Calculated properties

CdSn4Te5 [Immm] | r²SCAN+rVV10 | volumetric mass density 6.60 g/cm3 | decomposition energy ΔEd (compound minus competing phases) 26 meV atom⁻¹ | cohesive energy Ec 3.08 eV per atom | DOS at the Fermi level 0.08 per eV per atom
HfTaP₂ [Pmmn] | r²SCAN | volumetric mass density 10.62 g/cm3 | decomposition energy ΔEd (compound minus competing phases) 214 meV atom⁻¹ | cohesive energy Ec 6.29 eV per atom | DOS at the Fermi level 0.40 per eV per atom
α-quartz GeO₂ | HSE06 | theoretical minimum direct energy gap 5.52 eV [experiment: band gap = 6.6 eV (hexagonal, quartz type)]
TaPt₅Si [P4/mmm], (111) facet | r²SCAN | surface formation energy 1.7 J m-2
CaIr [P63/mmc] | r²SCAN | E_form -0.4 eV per atom
La₃Al₅SiO₁₄ [P3] | an estimate of Ce³⁺'s light (r²SCAN+U ΔSCF and a learned potential's force constants, scaled to measurement) | estimated Ce³⁺ 5d–4f photoluminescence (PL) energy 3.07 eV
Si₂C₃H₆ [R3̄c] | r²SCAN | G-modulus 38 GPa | elastic modulus 94 GPa
GdY2Sc3O6(O2)3 [Cm] | r²SCAN | atomic volume 12 Å^3/atom